Simulation summary

## orthorhombic AlMo5 in Cmmm
PBEsol results
remark: without LO-TO splitting
ω_max(Γ): 322 1/cm

## Sn3SeTe2 in I4/mmm, +0.5% uniaxial strain along [001]
WC results
volume per atom: 30.2 Å3/atom

## monoclinic MgAgZn2Se4 in C2
HSE06 results
DOS within ~0.4 eV of E_F: 0.520 states/eV per atom

## monoclinic Ca2SiSe4 in P21/m
PBEsol results
electron band mass: 0.50 m_e

## orthorhombic Cu3TeF8 in C222
r2SCAN results
heat of formation: -1.63 eV atom⁻¹

## monoclinic Rb2Au2HfTe4 in C2/m
PBEsol results
heat of formation: -0.64 eV atom⁻¹

## Sc2Hg3Sb4 in P-43m, +2.4% uniaxial strain along [110]
PET-MAD-S 1.6 (machine-learned potential) results
energy difference ΔE with respect to the unstrained lattice: 2.631 meV atom⁻¹
longitudinal stress in uniaxial tension (+) or compression (−): 1.010 GPa

## monoclinic Co2Pt2Ni7 in C2/m
PET-OMat-S (machine-learned potential) results
volume per atom: 11.8 Å3/atom

## hexagonal AlN in P63/mmc
r2SCAN+rVV10 results
computed minimum direct band gap: 3.084 eV
experimental value: AlN (F-43m): smallest direct gap 5.93 eV (film, spectroscopic ellipsometry)

## monoclinic GeAsS3 in C2/m, lattice parameters set to SiAsS3 values
rev-vdW-DF2 results
electron band mass: 0.47 m_e

## tetragonal MnPt4Zn in P4/mmm
PBEsol+SOC results
remark: not the ground state
magnetic moment per atom: 0.65 μ_B/atom

## trigonal NbMoSi2C4 in P3m1, P3m1 ordering, 20% unlike pairs
HSE06 results
DOS within ~0.4 eV of E_F: 0.308 states/eV per atom

## tetragonal HfCo2Al5 in I4/mmm
PBEsol results
heat of formation: -0.52 eV atom⁻¹

## trigonal ordered Hg0.5Zn0.5S0.5Se0.5 in P3m1
Stillinger-Weber (force field) results
volume per atom: 24.0 Å3/atom

## monoclinic V2Au in C2/m
SevenNet-0 (machine-learned potential) results
remark: without LO-TO splitting
ω_max(Γ): 299 1/cm

## Sr2CdZnO2Se2 in P3m1, on the lattice of Sr2CdZnO2S2
HSE06 results
average nearest-neighbor distance: 2.224 angstrom
average Se-site bond length (3 nearest neighbors): 2.534 angstrom

## tetragonal Ba3Co2O6 in I4/mmm
LDA results
DOS within ~0.4 eV of E_F: 0.743 states/eV per atom
spin polarization ratio near the Fermi energy: -51.21 %
maximum site-projected spin moment: 2.106 μB

## Ba4NiNbO8 in Cmmm
HSE06 results
computed VBM–CBM gap: 1.69 eV

## orthorhombic WTi2IrO8 in Cmm2, +1.5% uniaxial deformation along [001]
r2SCAN results
unit cell dimension a: 6.583 angstrom
lattice parameter b: 6.634 angstrom
cell parameter along the c axis: 5.977 angstrom
mass density: 7.631 g/cm^3
average nearest-neighbor distance: 1.945 angstrom
distance from titanium to the closest atom in its first coordination shell: 1.889 angstrom

## rhombohedral Fe2Te3 in R-3
SevenNet-0 (machine-learned potential) results
heat of formation: -0.12 eV atom⁻¹

## tetragonal LaCoSn in P4/nmm
LDA results
heat of formation: -0.49 eV atom⁻¹

## SrCaAu2Ga2 in P-3m1
PET-OMAD-S (machine-learned potential) results
volume per atom: 22.5 Å3/atom

## tetragonal PdNiSn2 in P4mm, +4.5% biaxial (001) strain at constant perpendicular cell length
HSE06 results
computed VBM–CBM gap: 0.00 eV

## tetragonal Ba3NaMg4 in P4/mmm
PET-MAD-S 1.6 (machine-learned potential) results
incompressibility: 16 GPa

## ScTi2NiO6 in R3
MS0 results
computed VBM–CBM gap: 0.20 eV

## monoclinic ordered CuBS1.5Se0.5 in Pc, +1.5% uniaxial deformation along [100]
PBEsol results
50th-percentile optical transition energy: 4.924 eV
energy difference ΔE with respect to the unstrained lattice: 1.619 meV atom⁻¹
longitudinal stress in uniaxial tension (+) or compression (−): 2.500 GPa

## trigonal SrNiSeO6 in P312
DD-RSH-CAM results
computed minimum direct band gap: 4.312 eV

## tetragonal ordered Ba0.5Ca0.5Te in P4/mmm
SCAN results
computed minimum direct band gap: 1.959 eV

## tetragonal NbCo2Fe in P4/mmm
r2SCAN results
remark: not the ground state; doubtful: it relaxed to a cell whose proportions differ from the given one's by over 8%
incompressibility: 187 GPa

## rhombohedral Cd3Pb2Se4Te in R3m
PET-OMAD-S+D3(BJ) (machine-learned potential) results
volume per atom: 32.1 Å3/atom

## cubic Cs3SO4Br in P-43m
SevenNet-l3i5 (machine-learned potential) results
heat of formation: -1.70 eV atom⁻¹

## tetragonal CaAu2Sn7 in I4/mmm, +2.25% uniaxial deformation along [001]
HSE06 results
volume per atom: 26.4 Å3/atom